ordered Ge1.5Si1.5N4 [Pm, monoclinic] (biaxially strained by +2.4% in the (100) plane) was studied in HSE06@PBE, where its computed min. direct gap equals 4.241 eV. altaite (PbTe) (ε_[111] = +1.5%, uniaxial) was studied in WC, where its computed min. direct gap equals 0.749 eV. Experiment gives unstrained PbTe (rocksalt, Fm-3m) a smallest direct gap of 0.32 eV (300 K). Within HSE06@PBE, SnGeHfZrO6 [R3m, rhombohedral] is found to have a computed min. direct gap of 4.387 eV. ordered Hf0.5Zr0.5O2 [Cmmm, orthorhombic] was studied in r2SCAN+D3(BJ)-ATM, where its computed min. direct gap equals 4.218 eV. α-GaPO4 (+2.4% biaxial strain parallel to (0001), zero out-of-plane strain) was studied in HSE06@PBE, where its computed min. direct gap equals 6.313 eV. Measurements on unstrained GaPO4 (P3121) find a band gap of 7.1 eV. Within TASK, NbLuP2I2 [Pm, monoclinic] (+4.5% biaxial strain parallel to (100), zero out-of-plane strain) is found to have a computed min. direct gap of 1.552 eV. Within r2SCAN+D3(BJ)-ATM, SbPO5 [Cc, monoclinic] (at the lattice parameters of AsPO5) (remark: doubtful: this method may have relaxed the cell to another structure than the given one) is found to have a computed min. direct gap of 1.923 eV. Within PBEsol, alpha-AlH3 (biaxially strained by -0.8% in the (0001) plane) is found to have a computed min. direct gap of 2.526 eV. Experimentally, unstrained AlH3 (R-3c) has an optical gap of 3.72 eV (powder, UV-vis diffuse reflectance absorption edge). Within PBE, ordered Zr0.25Ti0.75O2 [Cm, monoclinic] ([001], [010] shear strain component = +3%) (remark: doubtful: the cells may differ in a second way, such as a distortion that only some of them made, so their differences needn't come from the stated change) is found to have a computed min. direct gap of 2.627 eV. SiC [Amm2, orthorhombic] (biaxially strained by +3% in the (001) plane) was studied in GW (G0W0@PBE), where its computed min. direct gap equals 0.918 eV. When unstrained SiC (3C, F-43m) is measured, the smallest direct gap is 6.0 eV (298 K). Te3MoO12 [P4mm, tetragonal] (at the lattice parameters of W3MoO12) was studied in r2SCAN (remark: doubtful: the gap is so narrow that the bands may be crossed or inverted), where its computed min. direct gap equals 0.056 eV. Within r2SCAN, AlB2N3 [Cc, monoclinic] is found to have a computed min. direct gap of 4.073 eV. wurtzite H4NF (biaxially strained by -1% in the (0001) plane) was studied in HSE06@PBE, where its computed min. direct gap equals 8.528 eV. delafossite CuYO2 [R-3m] was studied in GLLB-SC, where its computed min. direct gap equals 5.357 eV. Within WC, AlGaB4N6 [Pm] is found to have a computed min. direct gap of 2.874 eV. HfZrSn3S5Se5 [P3m1] was studied in HSE06, where its computed min. direct gap equals 1.519 eV.